Simulation summary

Task: estimate the PET-OMAD-S (machine-learned potential) result for PtNiSi (space group P63/mmc) (at 5 GPa).
Answer: cell volume per atom 12 A^3/atom

Task: estimate the vdW-DF-C09 result for MoHfS4 (space group P-6m2) (-0.5% biaxial strain in the (0001) plane) (remark: doubtful).
Answer: density of states within about 0.2 eV of the Fermi energy 0.135 states/eV per atom

Q: What does DFT (PBE) give for orthorhombic SrSnO3 (space group Pnma)?
A: The cell volume per atom is 14 A^3/atom.
Measurements on it find a volume of 13.13 Å³/atom (diffraction).

Task: estimate the PET-OMAD-S (machine-learned potential) result for a 2D form of SnHfSe2Te2 (+4.8% biaxial strain in its plane).
Answer: strain energy per atom 34.32 meV atom⁻¹ and avg. in-plane σ2D (tension > 0) 2.350 N/m

Q: What does LDA (VWN) give for h-BN (+1.5% biaxial strain in the (0001) plane)?
A: The calculated bandgap energy is 3.2 eV.
In the lab, unstrained BN (hexagonal, P63/mmc) shows a band gap of 6.5 eV (approximate).

Task: estimate the SCAN result for ordered ZnGeAs0.5P1.5 (space group C2) (at 3 GPa).
Answer: hole effective mass (harmonic mean over directions) 0.212 m₀

Task: estimate the MACE-MPA-0+D3(BJ) (machine-learned potential) result for SnZnNa2O4 (space group P1).
Answer: cell volume per atom 12 A^3/atom

Q: What does PET-OMAD-S (machine-learned potential) give for ordered Mg0.75Zn0.25O (space group P4/mmm) (-4.5% uniaxial strain along [001])?
A: The cell volume per atom is 9 A^3/atom.

Q: What does DFT-LDA give for rock-salt InN (space group Fm-3m)?
A: The K0 is 190 GPa.
Experimentally, it has a bulk modulus of 163 GPa (rock-salt, high-pressure phase, zero-pressure value, energy-dispersive XRD).

Task: estimate the DFT (PBEsol) result for NbSi2 (space group P6222) (on the lattice of MoSi2).
Answer: average nearest-neighbor distance 2.546 angstrom and mean distance between the niobium site and the 10 closest atoms 2.614 angstrom

Q: What does DFT (PBEsol) give for Sn2Cu3Ag3 (space group Pmm2) (-1% biaxial strain in the (001) plane)?
A: The cell volume per atom is 16 A^3/atom.

Task: estimate the PBE+D3(BJ) result for MgSn5O6 (space group P4mm).
Answer: cell volume per atom 17 A^3/atom

Task: estimate the AM05 result for CaFe2O4 (space group I41/amd) (remark: doubtful: it includes the strain energy of another functional's geometry).
Answer: ΔHf -1.6 eV atom⁻¹
Measurements on CaFe2O4 (Pnma) find a formation enthalpy of -1479.5 kJ/mol (298 K).

Task: estimate the DFT (PBE) result for rocksalt TiN.
Answer: theoretical density 5.363 g/cm3, average nearest-neighbor distance 2.124 angstrom, cell length a 4.247 angstrom and mean distance between the titanium site and the 6 closest atoms 2.124 angstrom
When it is measured, the density is 5.43 g/cm³ (face-centred cubic) and a = 4.244 Å.

Q: What does vdW-DF2 give for WHfSi (space group P3m1)?
A: The elastic Debye temperature θD is 234.9 K.

Q: What does optB88-vdW give for ordered Mg0.5Hg0.5WO4 (space group P2)?
A: The calculated bandgap energy is 2.5 eV.

Task: estimate the DFT (PBE) result for NiCo5Nb2Ti2 (space group P4/mmm) (+1.5% uniaxial strain along [110]).
Answer: cell length a 3.068 angstrom, unit-cell edge length c 14.14 angstrom, theoretical density 7.922 g/cm3, average nearest-neighbor distance 2.549 angstrom, distance from niobium to the closest atom in its first coordination shell 2.529 angstrom and distance from Nb to its farthest first-shell neighbor 2.701 angstrom

Q: What does DFT (PBE) give for SnLa2 (space group P63/mmc)?
A: The K0 is 47 GPa.

Q: What does DFT (PBEsol) give for PbMg4SiO8 (space group F-43m) (+1% biaxial strain in the (111) plane) (remark: doubtful)?
A: The hole effective mass (harmonic mean over directions) is 3.402 m₀.

Task: estimate the DFT (PBE) result for InGa3As2Sb2 (space group Cmm2) (-1% biaxial strain in the (001) plane).
Answer: strain energy per atom 1.525 meV atom⁻¹ and average in-plane normal stress (+ tensile, − compressive) -0.827 GPa

Task: estimate the DFT (PBE) result for NbW2ZrC4 (space group Pmm2) (at 5 GPa).
Answer: density of states within about 0.2 eV of the Fermi energy 0.575 states/eV per atom

Task: estimate the r2SCAN meta-GGA result for PdGe (space group I-4m2).
Answer: density of states within about 0.2 eV of the Fermi energy 0.497 states/eV per atom

Task: estimate the DFT (PBEsol) result for ScAlO3 (space group I4/mcm).
Answer: ΔHf -3.3 eV atom⁻¹

Task: estimate the r2SCAN meta-GGA result for ordered Ge0.125Si0.875C (space group P3m1).
Answer: cell volume per atom 11 A^3/atom